Simulation summary

monoclinic Sc5HfN6 (C2/m) / DFT (r2SCAN) / volume: 11 Å³/atom
Fe3Ir4 (I4/mmm) / DFT (PBEsol) / volume: 13 Å³/atom
orthorhombic Zr4TiTaN6 (Amm2) / PET-MAD-S 1.6 (machine-learned potential) / volume: 11 Å³/atom
tetragonal FeRh2In3 (P4/mmm) / hybrid DFT (HSE06) (remark: not the ground state) / net moment: 0.4 μB/atom
triclinic MnZnF4 (P-1) / SOGGA11 (remark: not the ground state; doubtful: it includes the strain energy of another functional's geometry) / energy of formation: -2.0 eV/atom
O3-lithium chromium oxide, +1.6% strain along the [0001] axis, no transverse cell relaxation / rigid-ion Morse (force field) (remark: not the ground state; without LO-TO splitting) / top optical phonon: 766 cm-1; vs measured: unstrained LiCrO2 (R-3m): highest zone-centre phonon 589 cm⁻¹ (powder, Raman scattering at ambient conditions)
monoclinic In4AlN3As2 (Cm), lattice fixed to that of In4AlN3P2 / hybrid DFT (HSE06) / density of states within about 0.2 eV of the Fermi level: 0.039 states/eV per atom
rhombohedral KLiTlAs (R3m) / SCAN / computed band gap: 0.8 eV
RuAuF6 (P-31c) / DFT (r2SCAN) / net moment: 0.4 μB/atom
HfZr3Mo2Si4 (Amm2), +2% biaxial strain in the (001) plane / DFT (r2SCAN) / longest distance from Si to its first shell of neighbours: 2.841 Å / strain normal to the (001) plane: -1.237 %
orthorhombic BeZnSeTe (Pmm2), (010) in-plane biaxial strain of -1% / DFT (r2SCAN) (remark: without LO-TO splitting) / top optical phonon: 489 cm-1
hexagonal YTi3N4 (P63/mmc) / DFT (r2SCAN) / density: 5.699 g/cm³ / mean distance to the nearest neighbour: 2.157 Å / lattice constant a: 3.080 Å / lattice constant c: 20.47 Å / mean distance from the Ti site to its 6 nearest neighbours: 2.137 Å